monoclinic ordered ZnS0.25Se0.25Te0.5 (#8) (uniaxial [010] strain of +1.5%) was studied in r2SCAN (remark: without LO-TO splitting), where its highest-frequency Γ mode without LO–TO splitting equals 296 cm-1.
tetragonal ScSb2O4Cl (#123) was studied in PET-OMat-S+D3(BJ) (machine-learned potential) (remark: without LO-TO splitting), where its highest-frequency Γ mode without LO–TO splitting equals 569 cm-1.
MoPt2-type VNi2 was studied in HSE12 (remark: without LO-TO splitting), where its highest-frequency Γ mode without LO–TO splitting equals 287 cm-1.
Within GAM, cubic Ru3NbN4 (#221) (remark: doubtful; without LO-TO splitting) is found to have a highest-frequency Γ mode without LO–TO splitting of 275 cm-1.
rhombohedral CuInAl3GaO8 (#160) ((0001) in-plane biaxial strain of -1.5%, no out-of-plane cell relaxation) was studied in r2SCAN (remark: without LO-TO splitting), where its highest-frequency Γ mode without LO–TO splitting equals 813 cm-1.
Within r2SCAN, Ag2Cu3Al2 (C2/m) (-2% uniaxial strain along [001]) (remark: without LO-TO splitting) is found to have a highest-frequency Γ mode without LO–TO splitting of 277 cm-1.
rhombohedral KInC2O6 (#148) was studied in PBEsol (remark: without LO-TO splitting), where its highest-frequency Γ mode without LO–TO splitting equals 1397 cm-1.
Experimentally, HgTe (zinc blende, F-43m) has a highest zone-centre phonon of 116 cm⁻¹ (film, 1.5 K, resonant Raman scattering). cinnabar mercury telluride ((11-20)-plane biaxial strain: +2%) was studied in HSE06 (remark: without LO-TO splitting), where its highest-frequency Γ mode without LO–TO splitting equals 185 cm-1.
Within PET-OMat-S (machine-learned potential), monoclinic ordered ZnS0.5Se0.25Te0.25 (#12) (remark: without LO-TO splitting) is found to have a highest-frequency Γ mode without LO–TO splitting of 226 cm-1.
Within r²SCAN+D3(BJ), tetragonal NaMg2AlS4 (#121) ((100)-plane biaxial strain: +1.2%) (remark: without LO-TO splitting) is found to have a highest-frequency Γ mode without LO–TO splitting of 446 cm-1.
tetragonal ordered Si0.25Ge0.75O2 (#81) ((001)-plane biaxial strain: +2.4%) was studied in HSE06 (remark: without LO-TO splitting), where its highest-frequency Γ mode without LO–TO splitting equals 1065 cm-1.
Within r2SCAN, YZnGa (P63mc) (at 12 GPa) (remark: without LO-TO splitting) is found to have a highest-frequency Γ mode without LO–TO splitting of 255 cm-1.
cubic Ti6PtAl (#200) was studied in PBEsol (remark: without LO-TO splitting), where its highest-frequency Γ mode without LO–TO splitting equals 310 cm-1.
Within r²SCAN+D3(BJ), monoclinic SrZrSi2O7 (#5) (remark: without LO-TO splitting) is found to have a highest-frequency Γ mode without LO–TO splitting of 986 cm-1.
trigonal SrRhO6I (#149) was studied in MACE-MPA-0+D3(BJ) (machine-learned potential) (remark: without LO-TO splitting), where its highest-frequency Γ mode without LO–TO splitting equals 606 cm-1.
Within PBEsol, cubic BaMgAgBi (#216) (remark: without LO-TO splitting) is found to have a highest-frequency Γ mode without LO–TO splitting of 128 cm-1.